Calculations on Ga2PdSrZn (I-4m2) with DFT-HSE06 yield a lowest optical phonon at the zone centre (negative if imaginary) of 18.04 cm⁻¹.
With r2SCAN+SOC, we obtain for GaI4NaRb2 (P2/m) (at the lattice parameters of K2NaGaI4) a calculated smallest direct gap of 3.316 eV.
Calculations on AgHfZr2 (Cmmm) with mBEEF yield a volume of 21 Å³/atom.
With DFT-PBEsol, we obtain for CCuLa2 (Immm) (at the lattice parameters of La2RuC) a density of states within about 0.2 eV of the Fermi level of 0.840 states/eV per atom, a mean Fermi velocity of 3.045 10⁵ m/s, a Drude plasma energy (mean over directions) of 3.258 eV and a resistivity times mean free path, ρλ (mean over directions) of 18.19 10⁻¹⁶ Ω m².
Experiment gives unstrained AgTlSe2 (phase not stated) a band gap of 0.7 eV. With DFT-r2SCAN, we obtain for AgTlSe2 (R-3m) (+2.4% biaxial strain in the (11-20) plane) a calculated band gap of 0.0 eV.
Calculations on MgTlInCl4 (Cm) with DFT-r2SCAN yield a highest zone-centre vibration of the computed cell of 291.6 cm⁻¹ and an energy of mixing from MgTl2Cl4 and MgIn2Cl4 in the C2/m structure of 3.044 meV/atom.
With r2SCAN+D3(BJ)-ATM, we obtain for CdHg2MgTe4 (Pm) (remark: without LO-TO splitting) a top optical phonon of 249 cm-1.
With PBEsol+DMFT, we obtain for Ni4SnZr (F-43m) (at the lattice parameters of ZrNi4Zn) a calculated band gap of 0.0 eV.
In the lab, unstrained TaN (P6/mmm) shows a volume of 11.31 Å³/atom (diffraction). With DFT-r2SCAN, we obtain for TaN (I41md) (+1.6% biaxial strain in the (001) plane) a volume of 11 Å³/atom.
Calculations on As2CaRhRu (I-4m2) with DFT-PBEsol yield a density of states within about 0.2 eV of the Fermi level of 0.398 states/eV per atom, a shear modulus (Hill average) of 50.69 GPa, a Young's modulus (Hill average) of 130.3 GPa, an elastic constant C11 of 210.1 GPa, an elastic constant C12 of 99.14 GPa and an elastic constant C13 of 66.56 GPa.
Calculations on La3S2Se (P-3m1) with PET-OMAD-S (machine-learned potential) (remark: without LO-TO splitting) yield a top optical phonon of 238 cm-1.
With HSE12, we obtain for IrNaS2 (P-3m1) a calculated band gap of 2.6 eV.
Calculations on AsCaCs (P4/nmm) with DFT-PBEsol yield a mean electron mass of 0.22 m_e.
With SevenNet-0 (machine-learned potential), we obtain for GdHO (P4/nmm) an elastic constant C44 of 61.27 GPa, a Poisson's ratio (Hill average) of 0.304, a longitudinal speed of sound in a polycrystal of 5.097 km/s, a transverse speed of sound in a polycrystal of 2.706 km/s and an elastic Debye temperature of 397.8 K.
Calculations on rutile VO2 (P42/mnm) with DFT-r2SCAN yield a density of states within about 0.4 eV of the Fermi level of 0.463 states/eV per atom, a spin polarisation near the Fermi level of 99.58 % and a largest spin moment on one atom of 0.960 μB.
Calculations on ordered Ge0.125Si0.875 (Cm) (biaxially strained by -0.8% in the (001) plane) with Tersoff (force field) yield an energy relative to the unstrained cell of 1.396 meV/atom and a mean in-plane stress, positive in tension of -1.379 GPa.